When Ba2NbN3 (space group C2/c) is calculated with r2SCAN, the net magnetic moment μ is 0.00 Bohr magnetons per atom. We ran PBE on ScCrFeB6 (space group Imm2) and found that its net magnetic moment μ is 0.00 Bohr magnetons per atom. We ran PBE on NaFeF4 (sodium tetrafluoroferrate) (space group P-1, triclinic) and found that its ΔHf is -2.37 eV per atom. We ran r2SCAN on intermetallic Gd2Pt15In3 (space group R-3m, rhombohedral) and found that its calculated energy gap is 0.00 eV. We ran r2SCAN on intermetallic Tb3NiAl5 (space group P-62m, hexagonal) and found that its shear modulus G is 63 GPa and its modulus of elasticity is 153 GPa. We ran PBEsol on the potassium thallium rhodium fluoride K2TlRhF6 (space group Pc, monoclinic) and found that its volume is 17.0 Å3/atom. When the manganese iron germanide MnFe6Ge6 (space group P6/mmm, hexagonal) is calculated with PBE, the ΔHf is -0.10 eV per atom. We ran PBE on the potassium strontium uranium oxide K4SrU3O12 (space group Im-3m, cubic) and found that its net magnetic moment μ is 0.00 Bohr magnetons per atom. When the silver iron gallium sulfide Ag5Fe3Ga2S10 (space group Pm, monoclinic) is calculated with r2SCAN, the ρ is 4.60 g/cm^3, the formation energy ΔEcp relative to the most competing phases is 27 meV atom⁻¹ and the E_coh is 3.67 eV per atom. We ran r2SCAN+U on FeCrO3 (space group R3c) and found that its ρ is 5.22 g/cm^3. Measurements on FeCrO3 (R-3c) find a density of 5 g/cm³. We ran r2SCAN, harmonic on the palladium antimonide Pd3Sb (space group Pmmn, orthorhombic) and found that its lowest zone-center optical phonon frequency from r2SCAN (imaginary modes shown as negative) is 59 cm^-1, its r2SCAN maximum zone-center phonon frequency without the nonanalytic correction is 189 cm^-1, its r2SCAN frequency of the softest cell-doubling mode (imaginary shown as negative) is -50 cm^-1, its largest imaginary phonon frequency (r2SCAN, given as negative, 0 if none) is -50 cm^-1 and its maximum phonon wavenumber at the r2SCAN level is 189 cm^-1. When the chromium vanadium oxide CrV2O6 (space group P4_2/mnm, tetragonal) is calculated with r2SCAN+U, the ρ is 4.72 g/cm^3, the formation energy ΔEcp relative to the most competing phases is 40 meV atom⁻¹ and the total density of states (TDOS) at EF is 0.08 per eV per atom. When the sodium thallium bromide Na3TlBr4 (space group R-3m, rhombohedral) is calculated with r2SCAN+rVV10, the valence-band-edge weight projected onto thallium s orbitals is 19 %. When the lithium copper molybdenum oxide LiCuMoO4 (space group I-4, tetragonal) is calculated with HSE06, the calculated energy gap is 2.34 eV. We ran r2SCAN on intermetallic TbAu2Al2 (space group P4/nmm, tetragonal) and found that its volume is 19.4 Å3/atom. We ran r2SCAN on CaAg2Ge2 (space group I4/mmm) and found that its ρ is 6.54 g/cm^3, its formation energy ΔEcp relative to the most competing phases is 15 meV atom⁻¹, its E_coh is 3.44 eV per atom and its total density of states (TDOS) at EF is 0.27 per eV per atom. When BaBeTiO4 (space group P63) is calculated with r2SCAN, the ρ is 4.24 g/cm^3, the formation energy ΔEcp relative to the most competing phases is 74 meV atom⁻¹ and the E_coh is 6.34 eV per atom. When NaBeP (space group P-6m2) is calculated with DD-r2SCANH, the DD-r2SCANH minimum direct gap minus fundamental gap is 1.09 eV. When intermetallic Fe3Pt (space group Pm-3n, cubic) is calculated with r2SCAN, the net magnetic moment μ is 2.33 Bohr magnetons per atom. Experiment gives Fe0.75Pt0.25 (Pm-3m) a saturation moment per atom of 2.15 μB. We ran r2SCAN on the cesium silver fluoride CsAgF5 (space group P4/mmm, tetragonal) and found that its ρ is 3.94 g/cm^3, its formation energy ΔEcp relative to the most competing phases is 7 meV atom⁻¹ and its E_coh is 2.83 eV per atom. We ran r2SCAN on NaTa2Se6 (space group C2/m) and found that its volume is 26.8 Å3/atom. When the tantalum osmium boride Ta5OsB4 (space group P4/m, tetragonal) is calculated with PBE, the net magnetic moment μ is 0.00 Bohr magnetons per atom. When the cobalt nickel phosphide CoNiP (space group F-43m, cubic) is calculated with r2SCAN, the ρ is 7.18 g/cm^3, the formation energy ΔEcp relative to the most competing phases is -16 meV atom⁻¹, the E_coh is 4.76 eV per atom and the total density of states (TDOS) at EF is 0.41 per eV per atom. When 1T-Li2MnO2 is calculated with r2SCAN, the ρ is 3.69 g/cm^3, the formation energy ΔEcp relative to the most competing phases is 38 meV atom⁻¹ and the E_coh is 4.34 eV per atom. We ran r2SCAN+rVV10 on B2O3 (boron oxide) (space group Cc, monoclinic) and found that its shear modulus G is 41 GPa and its modulus of elasticity is 100 GPa. Experiment gives B2O3 (amorphous) a Young's modulus of 17.5 GPa. Experiment gives B2O3 (amorphous, glass) a shear modulus of 6.7 GPa (ultrasonic). When Rb3K7Cd3O8 (space group Cm) is calculated with PBEsol, the volume is 20.0 Å3/atom. When intermetallic ScNiAl (space group Cmcm, orthorhombic) is calculated with r2SCAN, the volume is 15.3 Å3/atom. We ran r2SCAN on BaFeO2F (space group P4/mmm, tetragonal) and found that its ΔHf is -2.64 eV per atom. We ran PBEsol+U+V on Ba2La2Cu2ZnSiO10 (space group Fmm2, orthorhombic) (element: Cu) and found that its mean U_LR is 9.69 eV, its mean extended Hubbard parameter V for metal–ligand pairs (linear response) is 1.02 eV and its d character of the VBM (PBEsol+U+V) is 7 %. When the tantalum vanadium oxide TaVO5 (space group Cmcm, orthorhombic) (temperature: 1200) is calculated with PET-MAD corrected by r2SCAN, the average linear CTE (300–1200 K, MD with a DFT-corrected MLIP) is -2.8 ppm/K, the thermal expansion anisotropy (max − min over the cell axes) from 300 K to 1200 K in MD with a DFT-corrected potential is 5.7 ppm/K and the magnitude of the average coefficient of linear thermal expansion between 300 and 1200 K is 2.8 ppm/K. We ran HSEsol on CsScCl3 (space group P63/mmc) and found that its net magnetic moment μ is 0.00 Bohr magnetons per atom. When the potassium vanadium molybdenum oxide KVMoO6 (space group Cm, monoclinic) is calculated with r2SCAN, the volume is 14.6 Å3/atom.